Computed values

Rb₃As₅O₉ (space group P31m), neutral vacancy on the O sublattice (2-fold site), 34-atom host supercell / PBE / theoretical largest gap near EF 1.467 eV / theoretical E_gap (HOMO-LUMO) 1.242 eV
MoS₂, 2D sheet / HSE06 / theoretical largest gap near EF 2.379 eV / theoretical E_gap (HOMO-LUMO) 2.379 eV
AlSc₂N₃ (space group I4/mmm) / HSEsol / theoretical largest gap near EF 1.262 eV / theoretical E_gap (HOMO-LUMO) 1.262 eV
NaH₂N (space group Fddd), C dopant on a N site, 1 out of 8 / HSEsol / theoretical largest gap near EF 2.964 eV / theoretical E_gap (HOMO-LUMO) 2.964 eV / total spin moment ms of the cell 1 Bohr magnetons / highest spin moment of any atom 0.403 Bohr magnetons
sphalerite ZnSe, Al dopant on a Zn site, 1 out of 16 / PBEsol / theoretical largest gap near EF 1.177 eV / theoretical E_gap (HOMO-LUMO) 0.000 eV; vs experiment: undoped ZnSe (F-43m): band gap 2.82 eV
vacancy-ordered double perovskite SnCs₂Cl₆ / PBE / theoretical largest gap near EF 2.671 eV / theoretical E_gap (HOMO-LUMO) 2.671 eV; vs experiment: optical gap 3.97 eV (cubic vacancy-ordered double perovskite, powder, UV-visible reflectance/absorption)
AlY₃N₄ (space group P-43m), neutral vacancy on the Al sublattice, 32-atom host supercell / r2SCAN / theoretical largest gap near EF 1.798 eV / theoretical E_gap (HOMO-LUMO) 0.000 eV
HfSSe (space group P3m1) / PBE0 / theoretical largest gap near EF 1.587 eV / theoretical E_gap (HOMO-LUMO) 1.587 eV
Be₃BaO₄ (space group P-62c), Cl dopant on an O site (5-fold site), 1 out of 32 / HSE06 / theoretical largest gap near EF 4.187 eV / theoretical E_gap (HOMO-LUMO) 1.403 eV / total spin moment ms of the cell 1 Bohr magnetons / highest spin moment of any atom 0.069 Bohr magnetons
thiogallate-type Al₂CdSe₄ / HSE06@PBE / theoretical largest gap near EF 3.022 eV / theoretical E_gap (HOMO-LUMO) 3.022 eV; vs experiment: band gap 3.08 eV (13 K, optical energy gap)
ordered Ga₁.₅Al₀.₅O₃ (space group R3), neutral vacancy on the Al sublattice, 40-atom host supercell / PBE / theoretical largest gap near EF 3.084 eV / theoretical E_gap (HOMO-LUMO) 0.000 eV; vs experiment: Ga1.5Al0.5O3 (alloy, monoclinic beta, C2/m): band gap 5.15 eV (film, XPS energy loss onset)
ordered AlP₀.₆As₀.₄ (space group Cm), neutral vacancy on the P sublattice (site 3 of 3), 30-atom host supercell / PBE0 / theoretical largest gap near EF 0.826 eV / theoretical E_gap (HOMO-LUMO) 0.000 eV / highest spin moment of any atom 0.072 Bohr magnetons
MnO (space group R-3m) / PBE / theoretical largest gap near EF 1.101 eV / theoretical E_gap (HOMO-LUMO) 1.101 eV; vs experiment: MnO (Fm-3m): band gap 3.6 eV
Hf2ZrS6 (space group P-3m1), Cl substituting for S (site 1 of 3), 1 in 24 / vdW-DF-C09 / theoretical largest gap near EF 0.764 eV / theoretical E_gap (HOMO-LUMO) 0.000 eV
AlInO3 (space group P63/mmc) / HSE06 / theoretical largest gap near EF 4.036 eV / theoretical E_gap (HOMO-LUMO) 4.036 eV
InScYN₃ (space group Cm), C dopant on a N site (site 2 of 6), 1 out of 12 / AM05 / theoretical largest gap near EF 0.582 eV / theoretical E_gap (HOMO-LUMO) 0.000 eV
CuAg₃I₄ (space group P-43m), neutral vacancy on the Cu sublattice, 32-atom host supercell / PBE / theoretical largest gap near EF 1.412 eV / theoretical E_gap (HOMO-LUMO) 0.000 eV
ordered Hf₀.₅Ti₀.₅O₂ (space group P-42₁m), neutral H interstitial defect, 24-atom host supercell / PBE (remark: doubtful) / theoretical largest gap near EF 2.572 eV; vs experiment: Hf0.5Ti0.5O2 (orthorhombic, Pbcn): optical gap 3.42 eV (nanostructure, nanocrystalline sputtered film, allowed indirect transition, optical transmission)
Zn₂CdHgS₄ (space group P3m1), Ga dopant on a Zn site (site 2 of 2), 1 out of 8 / vdW-DF-cx / theoretical largest gap near EF 0.365 eV / theoretical E_gap (HOMO-LUMO) 0.000 eV
GaIn₂AlO₆ (space group P-6m2), Zn dopant on an In site, 1 out of 6 / LDA / theoretical largest gap near EF 1.495 eV / theoretical E_gap (HOMO-LUMO) 0.000 eV
NaSbO₃ (space group Fd-3m), neutral vacancy on the Sb sublattice, 40-atom host supercell / HSE06@PBE (remark: doubtful) / theoretical largest gap near EF 1.335 eV; vs experiment: undoped NaSbO3 (ilmenite, R-3): band gap 3.6 eV
ordered WS₁.₅Se₀.₅ (space group P3m1) / rev-vdW-DF2 / theoretical largest gap near EF 0.791 eV / theoretical E_gap (HOMO-LUMO) 0.791 eV
InGa5Sc2N8 (space group P-42m), neutral O interstitial, 32-atom cell / HSE06 / theoretical largest gap near EF 2.859 eV / theoretical E_gap (HOMO-LUMO) 2.859 eV
AlGa₂As₃ (space group P3m1), Zn dopant on an Al site (site 2 of 2), 1 out of 6 / PBEsol / theoretical largest gap near EF 0.532 eV / theoretical E_gap (HOMO-LUMO) 0.000 eV